When TiAl2S4 [P4_122] is calculated with r²SCAN+rVV10, the magnetic moment per atom is 0.00 μB per atom.
When OsTcB4 [P-6m2] is calculated with r2SCAN, the rigidity modulus is 259 GPa and the tensile modulus is 619 GPa.
When Bi2O3 [R3] is calculated with r2SCAN, the volume per atom is 19.0 A^3/atom. When Bi2O3 (P-421c) is measured, the volume is 16.88 Å³/atom (diffraction).
We ran r²SCAN+rVV10 on BiCdLi [F-43m] and found that its volume per atom is 26.4 A^3/atom.
When OsFe2Mn2F15 [R-3c] is calculated with r²SCAN+U, the calculated E_g is 0.74 eV.
When CuWO6N [P2_1] is calculated with r²SCAN+rVV10, the magnetic moment per atom is 0.00 μB per atom.
When PbSr3Te4 [Pm-3m] (start: r²SCAN) is calculated with G0W0@r²SCAN, the G0W0-corrected r2SCAN minimum direct band gap is 2.17 eV and the r2SCAN-based G0W0 direct–fundamental gap difference is 0.00 eV.
When PdMn3F8 [R-3] is calculated with r²SCAN+U, the calculated E_g is 1.25 eV.
We ran r²SCAN+rVV10 on BiAgTeSe [R3m] and found that its rigidity modulus is 22 GPa and its tensile modulus is 58 GPa.
We ran r²SCAN+DMFT at 600 K with a fixed double counting on W2V6Nb [P-3m1] (double counting: fixed, bands: r2scan, kelvin: 600) and found that its relative DMFT spectral weight of the magnetic ions at the poorer gap edge (taken as 0 for no gap or a gap set by a wide band) is 0.00 %.
When HfPdBi2O6 [P2_1/c] is calculated with r2SCAN, the calculated E_g is 0.97 eV.
We ran r2SCAN on RuAl3 [P42/mnm] and found that its K_0 is 123 GPa.
We ran r²SCAN+rVV10 on Bi2FeW [P-3m1] and found that its calculated density is 11.04 g/cc, its decomposition energy ΔE_d (compound minus competing phases) is 73 meV per atom, its E_coh is 4.53 eV atom⁻¹ and its DOS at E_F is 0.35 per eV per atom.
When AlInCu2Se2S2 [P1] is calculated with r2SCAN, the magnetic moment per atom is 0.00 μB per atom.
We ran r2SCAN on the (110) surface of IrCoMnSi [F-43m] and found that its surface energy γ is 2.08 J/m².
When ScBiSe3 [Pnma] is calculated with r²SCAN+rVV10, the calculated density is 6.15 g/cc, the decomposition energy ΔE_d (compound minus competing phases) is 17 meV per atom and the E_coh is 4.16 eV atom⁻¹.